PBEsol run on Hf3ZrH8 (hafnium zirconium hydride) (I4/mmm) finished: formation enthalpy = -0.61 eV/atom
HSE06 run on CdHgZn2Te4 (cadmium mercury zinc telluride) (Cm) finished: formation enthalpy = -0.51 eV/atom
HSE06 run on Hf4AgGaN2 (hafnium silver gallium nitride) (P-6m2) (remark: doubtful: it includes the strain energy of another functional's geometry) finished: formation enthalpy = -1.03 eV/atom
HSE06 run on MgZrAu2Si2 (magnesium zirconium gold silicide) (P-6m2) (remark: doubtful: it includes the strain energy of another functional's geometry) finished: formation enthalpy = -0.58 eV/atom
OFR2 run on intermetallic SrRu2Ga3 (P6/mmm) finished: formation enthalpy = -0.30 eV/atom
SOGGA run on In3GaP3As (R3m) finished: formation enthalpy = -0.17 eV/atom
PBEsol run on ZrNiAs (zirconium nickel arsenide) (P63/mmc) finished: formation enthalpy = -0.95 eV/atom
r2SCAN run on BaCaSe2O6 (R-3) finished: formation enthalpy = -1.99 eV/atom
PBEsol run on Cu2ZnIn2Se5 (copper zinc indium selenide) (Cm) finished: formation enthalpy = -0.45 eV/atom
r2SCAN run on SrNi2B2N (I4/mmm) finished: formation enthalpy = -0.62 eV/atom
rev-vdW-DF2 run on In3Ga4P4As3 (R3m) (remark: doubtful: it includes the strain energy of another functional's geometry) finished: formation enthalpy = -0.23 eV/atom
LDA run on C2CuN2S2 (P21/c) (remark: doubtful: it includes the strain energy of another functional's geometry) finished: formation enthalpy = 0.25 eV/atom
PBEsol run on MoSi2-type FeAl2 finished: formation enthalpy = -0.39 eV/atom; vs measured: FeAl2 (P-1): formation enthalpy -0.2814 eV/atom (298 K)
r²SCAN+D3(BJ) run on AgCu2InS4 (I-42m) (remark: doubtful: it includes the strain energy of another functional's geometry) finished: formation enthalpy = -0.41 eV/atom
rMS-RPBEl run on InGaAl3P5 (indium gallium aluminum phosphide) (Imm2) (remark: doubtful: it includes the strain energy of another functional's geometry) finished: formation enthalpy = -0.51 eV/atom
PET-OMat-S (machine-learned potential) run on Sn3Si6C (Imm2) finished: formation enthalpy = 0.35 eV/atom
PET-OMat-S (machine-learned potential) run on Nb4B2SnS (P-6m2) finished: formation enthalpy = -0.65 eV/atom
WC run on MgZn5Te6 (magnesium zinc telluride) (P3m1) (remark: doubtful: it includes the strain energy of another functional's geometry) finished: formation enthalpy = -0.46 eV/atom
PBEsol run on Nb3B2 (P4/mbm) finished: formation enthalpy = -0.70 eV/atom
SevenNet-0 (machine-learned potential) run on AlSiO3 (P-31m) finished: formation enthalpy = -2.64 eV/atom
r2SCAN run on CuCdAlTe3 (Cm) finished: formation enthalpy = -0.46 eV/atom
PET-OMat-S+D3(BJ) (machine-learned potential) run on Cu2TeBr6 (R-3) finished: formation enthalpy = -0.54 eV/atom
HSE06 run on CsCl-type CoHf (remark: not the ground state) finished: formation enthalpy = -0.57 eV/atom; vs measured: formation enthalpy -85.6 kJ/mol (298 K, direct synthesis calorimetry)
SevenNet-0 (machine-learned potential) run on intermetallic Ir5Pt (Cmmm) finished: formation enthalpy = 0.03 eV/atom
r2SCAN run on Rb2Mg2H4ClF (I4/mmm) finished: formation enthalpy = -1.11 eV/atom
MACE-MPA-0+D3(BJ) (machine-learned potential) run on BeZn5SSe5 (Pm) finished: formation enthalpy = -0.71 eV/atom
RPA@r²SCAN run on B4As3N (P-43m) finished: formation enthalpy = 0.03 eV/atom
r2SCAN run on Co2Mn3O8 (P63mc) (remark: not the ground state; doubtful: the cell isn't fully relaxed) finished: formation enthalpy = -1.78 eV/atom
PBEsol run on NbV5Ir2 (P-4m2) finished: formation enthalpy = -0.45 eV/atom
BEEF-vdW run on Pb2Sn2SSe3 (Pmm2) finished: formation enthalpy = -0.52 eV/atom
r²SCAN+D4 run on K2HOCl (P21/m) finished: formation enthalpy = -1.78 eV/atom
HSE06 run on WAgNi4 (F-43m) finished: formation enthalpy = 0.34 eV/atom